First-principles data

Calculations on ordered Ca0.75Sr0.25 in P63/mmc with PET-MAD-S 1.6 (machine-learned potential) yield a volume of 46.5 Å³ per atom.
Calculations on BiLaO3 in R3c (+1% strain applied along the [0001] axis) with DFT-LDA yield a volume of 16.5 Å³ per atom.
Calculations on CuLiS3Zr in Cmcm (+1.5% (001) biaxial strain) with DFT (PBE) yield a volume of 18.9 Å³ per atom.
With DFT-LDA, we obtain for 1T-SnSe2 in P-3m1 a volume of 24.5 Å³ per atom. When SnSe2 (P-3m1) is measured, the volume is 25.73 Å³/atom (diffraction).